First-principles data

1. SrKI3 in Cmcm, external pressure of 2 GPa: HSE06 computed band-gap energy 4.58 eV
2. SnIn2S in I-42d: OFR2 average volume per atom 30.5 A^3/atom
3. PtCo3Ca2 in R-3m: r2SCAN (remark: without LO-TO splitting) highest phonon wavenumber at q = 0 (without LO–TO splitting) 243 1/cm
4. Ba2LaTaO6 in R-3, -2% biaxial strain in the (0001) plane: vdW-DF2 computed band-gap energy 3.73 eV
5. AlLaTe2 in Pm, -1.2% axial strain in the [001] direction: SCAN0 average volume per atom 29.1 A^3/atom
6. Al2MgO4 spinel: PBEsol average volume per atom 9.5 A^3/atom [experimental value: volume 9.45 Å³/atom (diffraction)]
7. InTlRb2Br4 in P2/m: optB88-vdW ΔH_f -1.56 eV atom⁻¹
8. VLiBeO4 in I-4: SevenNet-0 (machine-learned potential) average volume per atom 11.7 A^3/atom